r²SCAN gives CeAgGe (P63mc) a shear modulus of elasticity of 43.4 GPa, a Young's modulus of 109 GPa, a Poisson ratio (ν) of 0.25, a theoretical density of 7.67 g/cc, a bulk modulus B of 69.5 GPa and an A$_{U}$ of 0.39.

r2SCAN+rVV10 gives AuO$_{3}$Se (P$\bar{1}$) a shear modulus of elasticity of 12.4 GPa, a Young's modulus of 32.0 GPa, a Poisson ratio (ν) of 0.29, a theoretical density of 6.65 g/cc, a bulk modulus B of 23.5 GPa and an A$_{U}$ of 4.9.

r²SCAN gives As$_{4}$Co$_{3}$Mn (P2/m) a shear modulus of elasticity of 63.1 GPa, a Young's modulus of 159 GPa, a Poisson ratio (ν) of 0.26, a theoretical density of 7.56 g/cc, a bulk modulus B of 111 GPa and an A$_{U}$ of 0.29.

r²SCAN predicts that MgNZr$_{3}$ (Pm$\bar{3}$m) has a shear modulus of elasticity of 69.7 GPa, a Young's modulus of 178 GPa, a Poisson ratio (ν) of 0.28, a theoretical density of 5.62 g/cc, a bulk modulus B of 133 GPa and an A$_{U}$ of 0.00.

r²SCAN predicts that AgGa$_{3}$Zr$_{3}$ (C2/m) has a shear modulus of elasticity of 67.5 GPa, a Young's modulus of 171 GPa, a Poisson ratio (ν) of 0.27, a theoretical density of 7.41 g/cc, a bulk modulus B of 123 GPa and an A$_{U}$ of 0.35.

r²SCAN predicts that Al$_{2}$NbNi$_{3}$ (P4/mmm) has a shear modulus of elasticity of 81.6 GPa, a Young's modulus of 214 GPa, a Poisson ratio (ν) of 0.31, a theoretical density of 7.16 g/cc, a bulk modulus B of 188 GPa and an A$_{U}$ of 1.2.

r²SCAN gives CuSc$_{2}$Zn (Fm$\bar{3}$m) a shear modulus of elasticity of 46.9 GPa, a Young's modulus of 120 GPa, a Poisson ratio (ν) of 0.28, a theoretical density of 5.12 g/cc, a bulk modulus B of 88.9 GPa and an A$_{U}$ of 0.68.

r²SCAN predicts that IrMo$_{2}$Pt (Pmm2) has a shear modulus of elasticity of 180 GPa, a Young's modulus of 454 GPa, a Poisson ratio (ν) of 0.26, a theoretical density of 16.1 g/cc, a bulk modulus B of 316 GPa and an A$_{U}$ of 0.09.

r²SCAN gives Co$_{2}$PtSn$_{4}$ (R$\bar{3}$m) a shear modulus of elasticity of 52.7 GPa, a Young's modulus of 135 GPa, a Poisson ratio (ν) of 0.28, a theoretical density of 9.91 g/cc, a bulk modulus B of 104 GPa and an A$_{U}$ of 0.66.

As measured, ZnGa2Se4 (I-4) has a density of 5.1 g/cm³. As measured, ZnGa2Se4 (defect stannite, I-42m) has a bulk modulus of 47 GPa (powder, 300 K, high-pressure X-ray diffraction). r²SCAN predicts that ZnGa$_{2}$Se$_{4}$ (zinc selenogallate) (P$\bar{4}$2m) has a shear modulus of elasticity of 29.5 GPa, a Young's modulus of 73.9 GPa, a Poisson ratio (ν) of 0.25, a theoretical density of 5.14 g/cc, a bulk modulus B of 49.3 GPa and an A$_{U}$ of 0.94.

r²SCAN gives Nb2SiC (P63/mmc) a shear modulus of elasticity of 117 GPa, a Young's modulus of 298 GPa, a Poisson ratio (ν) of 0.27, a theoretical density of 6.74 g/cc, a bulk modulus B of 215 GPa and an A$_{U}$ of 0.95.

r²SCAN gives LaYZn2Ge2 (P63/mmc) a shear modulus of elasticity of 57.9 GPa, a Young's modulus of 140 GPa, a Poisson ratio (ν) of 0.21, a theoretical density of 6.46 g/cc, a bulk modulus B of 79.1 GPa and an A$_{U}$ of 0.27.

r²SCAN predicts that Pt$_{5}$Rh$_{4}$Zn (P4/mmm) has a shear modulus of elasticity of 100 GPa, a Young's modulus of 265 GPa, a Poisson ratio (ν) of 0.32, a theoretical density of 16.7 g/cc, a bulk modulus B of 249 GPa and an A$_{U}$ of 0.24.

r²SCAN predicts that ZrTa2Ru (Immm) has a shear modulus of elasticity of 89.0 GPa, a Young's modulus of 232 GPa, a Poisson ratio (ν) of 0.30, a theoretical density of 13 g/cc, a bulk modulus B of 195 GPa and an A$_{U}$ of 0.11.

r²SCAN gives PtScZn$_{11}$ (C2/m) a shear modulus of elasticity of 45.3 GPa, a Young's modulus of 119 GPa, a Poisson ratio (ν) of 0.31, a theoretical density of 8.23 g/cc, a bulk modulus B of 107 GPa and an A$_{U}$ of 0.40.

r2SCAN+rVV10 gives C$_{16}$H$_{10}$Br$_{2}$F$_{4}$N$_{6}$O$_{2}$ (P$\bar{1}$) a shear modulus of elasticity of 5.3 GPa, a Young's modulus of 14.1 GPa, a Poisson ratio (ν) of 0.34, a theoretical density of 2.10 g/cc, a bulk modulus B of 13.0 GPa and an A$_{U}$ of 6.1.

r²SCAN gives MnZr$_{8}$ (I4/mmm) a shear modulus of elasticity of 30.5 GPa, a Young's modulus of 81.8 GPa, a Poisson ratio (ν) of 0.34, a theoretical density of 6.43 g/cc, a bulk modulus B of 86.6 GPa and an A$_{U}$ of 2.4.

r²SCAN predicts that Au$_{3}$Hf$_{2}$Pt$_{3}$ (R32) has a shear modulus of elasticity of 52.3 GPa, a Young's modulus of 144 GPa, a Poisson ratio (ν) of 0.38, a theoretical density of 18.2 g/cc, a bulk modulus B of 200 GPa and an A$_{U}$ of 1.7.

r²SCAN predicts that As$_{2}$Sc$_{3}$Te (I4/mmm) has a shear modulus of elasticity of 55.0 GPa, a Young's modulus of 135 GPa, a Poisson ratio (ν) of 0.23, a theoretical density of 5.15 g/cc, a bulk modulus B of 82.5 GPa and an A$_{U}$ of 0.55.

r²SCAN gives As$_{4}$Cr (C2/c) a shear modulus of elasticity of 48.7 GPa, a Young's modulus of 114 GPa, a Poisson ratio (ν) of 0.17, a theoretical density of 5.79 g/cc, a bulk modulus B of 56.6 GPa and an A$_{U}$ of 0.68.

r²SCAN predicts that TbCoC2 (#38) has a shear modulus of elasticity of 103 GPa, a Young's modulus of 261 GPa, a Poisson ratio (ν) of 0.26, a theoretical density of 8.37 g/cc, a bulk modulus B of 174 GPa and an A$_{U}$ of 0.40.

r²SCAN gives AsCuSiTi (P4/nmm) a shear modulus of elasticity of 77.1 GPa, a Young's modulus of 194 GPa, a Poisson ratio (ν) of 0.25, a theoretical density of 6.11 g/cc, a bulk modulus B of 129 GPa and an A$_{U}$ of 0.27.

Experiment gives HgPt2Se3 (P-3m1) a density of 10.9 g/cm³ (jacutingaite, synthetic). r²SCAN gives jacutingaite (HgPt$_{2}$Se$_{3}$) a shear modulus of elasticity of 22.8 GPa, a Young's modulus of 61.0 GPa, a Poisson ratio (ν) of 0.34, a theoretical density of 10.6 g/cc, a bulk modulus B of 59.6 GPa and an A$_{U}$ of 1.5.

r²SCAN gives Ga$_{12}$NiPr$_{2}$ (P4/nbm) a shear modulus of elasticity of 52.7 GPa, a Young's modulus of 129 GPa, a Poisson ratio (ν) of 0.23, a theoretical density of 7.00 g/cc, a bulk modulus B of 78.3 GPa and an A$_{U}$ of 0.09.